With r2SCAN+rVV10, we obtain for HgMg4Se5 (space group I-4m2) a mass density of 4.33 g/cm^3, an energy above the lowest-energy combination of other phases of 27 meV/atom and an atomisation energy per atom of 3.35 eV atom⁻¹. Calculations on F_i in Sn2Cd2SbAs3 (space group C2) with a hydrogen-like model (on r2SCAN+rVV10's band mass) (remark: a hydrogen-like estimate) yield a defect acceptor level above the valence band edge of 0.10 eV and an energy separation between the deepest defect level and the nearest band edge of 0.09 eV. With r²SCAN, we obtain for alpha-V2Zn2O7(11-1) a r²SCAN adsorption energy of H2O of -1.06 eV. Calculations on CdHg2MgS4 (space group I-42m) with DD-r2SCANH with spin-orbit coupling yield an Eg^dir − Eg (DD-r2SCANH) of 0.00 eV. With r²SCAN, we obtain for GdRb3Br6 (space group C2/c) (remark: the magnetic order is undecided) a largest local moment of 6.97 Bohr magnetons, a net magnetization of 0.21 T and an energy of the lowest non-ferromagnetic order relative to the ferromagnetic state of 0.0 meV per magnetic atom. Calculations on Ir3HfB4 (space group P6_3/m) with r²SCAN yield a cell volume per atom of 10.9 A^3/atom. In experiments on it, the volume is 10.75 Å³/atom (diffraction). With r²SCAN, we obtain for WTaB(150) (space group Cmcm) a WF of 4.79 eV. Calculations on V_Te in HgAg2SiTe3Se (space group Cm) with the study of a defect in DD-RSH-CAM (with r2SCAN+rVV10's lattice and size correction) yield a depth of the deepest anion vacancy level from the nearest band edge (DD-RSH-CAM) of 0.28 eV and a donor level below the CBM (DD-RSH-CAM) of 0.79 eV. With r²SCAN, we obtain for GaCaGe(10-13) (space group P6_3/mmc) a surface formation energy of 0.78 J/m^2. With r²SCAN, we obtain for Ta2CaNaO6 (space group Cmmm) a mass density of 7.14 g/cm^3, an energy above the lowest-energy combination of other phases of 36 meV/atom, an atomisation energy per atom of 6.63 eV atom⁻¹ and a DOS at the Fermi level of 0.18 per eV per atom. With r²SCAN, we obtain for Fe9Zr2Er (space group R-3m) a mean energy for a set of vacant lattice sites of 2.34 eV. With HSE, we obtain for SrBe2N2 (space group I4/mcm) a computed direct band gap of 3.19 eV, a computed fundamental gap including spin–orbit effects of 3.07 eV, a mass density of 3.77 g/cm^3 and an energy above the lowest-energy combination of other phases of -121 meV/atom.